Simulation summary

HSE run on TlNaS3 (Cm) finished: calculated E_gap = 1.94 eV
HSE run on BaLi2SiTe4 (I-42m) finished: calculated E_gap = 1.43 eV
HSE run on MgMoO4 (magnesium molybdate) (P-1) finished: calculated E_gap = 3.99 eV [experimental value: MgMoO4 (C2/m): band gap 4.97 eV (single crystal, optical absorption edge)]
TASK run on Ag4LiF7 (P1) finished: calculated E_gap = 0.37 eV
DD-RSH-CAM with spin-orbit coupling run on ordered BeSiAs1.5P0.5 (C2) finished: calculated E_gap = 1.59 eV
HSE run on Li5Ni2Fe5O12 (C2) finished: calculated E_gap = 2.73 eV
HSE run on CrCuSr2O3S (P4/nmm) finished: calculated E_gap = 2.91 eV
G0W0 with spin-orbit coupling run on Y3ScO6 (Ia-3) finished: calculated E_gap = 5.90 eV
r2SCANh run on In3ScS6 (I4_1/amd) finished: calculated E_gap = 1.86 eV
HSE run on RbBS3 (P21/c) finished: calculated E_gap = 3.47 eV
HSE run on Ca3N2 (calcium nitride) (C2/m) finished: calculated E_gap = 2.42 eV [experimental value: Ca3N2 (α, anti-bixbyite, Ia-3): band gap 1.55 eV]
r2SCAN+rVV10 run on α-BaTiP2O8 finished: calculated E_gap = 3.19 eV [experimental value: BaTiP2O8 (phase not stated): band gap 3.8 eV (298 K)]
r²SCAN run on BaPtH6 (R-3m) finished: calculated E_gap = 3.36 eV
r²SCAN run on InCa (I4/mmm) finished: calculated E_gap = 0.00 eV
HSE run on AgCuSe2 (C2/m) finished: calculated E_gap = 0.00 eV
r2SCAN+rVV10 run on Na4Sn3S8 (C2/c) finished: calculated E_gap = 2.20 eV
HSE run on ScP5 (P2_1/m) finished: calculated E_gap = 0.75 eV
HSE run on anti-Ruddlesden-Popper Ca4Sb2O finished: calculated E_gap = 1.54 eV
r²SCAN run on Ni2KS2 (I4/mmm), spin-paired calculation finished: calculated E_gap = 0.00 eV [experimental value: Ni2KS2 (I4/mmm): band gap 0 eV (a metal, no gap)]
HSE run on ordered K0.5Li0.5F (C2/c) finished: calculated E_gap = 8.66 eV
GW (G₀W₀@r2SCAN) run on LuGa(BO3)2 (R-3) finished: calculated E_gap = 7.92 eV
r²SCAN run on AuLiS (Fddd) finished: calculated E_gap = 1.84 eV
HSE run on BaTl2Te2 (P-3m1) finished: calculated E_gap = 1.91 eV
HSE run on BiAlB2O6 (R-3) finished: calculated E_gap = 5.60 eV
HSE run on BaAg2O2 (I41/amd) finished: calculated E_gap = 3.06 eV
HSE run on CrErTeO6 (P-31c) (remark: 4f levels left out) finished: calculated E_gap = 4.58 eV
r²SCAN run on corundum-type indium oxide (R-3c) finished: calculated E_gap = 1.80 eV [experimental value: band gap 3.0 eV (corundum type, approximate)]
r²SCAN run on NaOCN (sodium cyanate) (Cm) finished: calculated E_gap = 5.12 eV
HSE run on thortveitite-type scandium pyrogermanate (C2/m) finished: calculated E_gap = 6.34 eV
GW (G₀W₀@HSE06) run on Cd3Se2S (Cc) finished: calculated E_gap = 2.18 eV
r2SCAN+U run on Mn3(PO4)2 (manganese(II) phosphate) (P2_1/c) finished: calculated E_gap = 3.54 eV
r²SCAN run on Sr3CuRhO6 (C2/c) finished: calculated E_gap = 0.20 eV